Calculated properties

PBE+D3 run on O'3-NaNiO2 in C2/m finished: spin moment of Ni = 0.71 μB; vs experiment: ordered moment = 1 μB (monoclinic Jahn-Teller distorted layered structure, powder, for Ni, neutron diffraction)
DFT (PBE) run on Ni2VGa in Fm-3m finished: spin moment of Ni = 0.00 μB, spin moment of V = 0.00 μB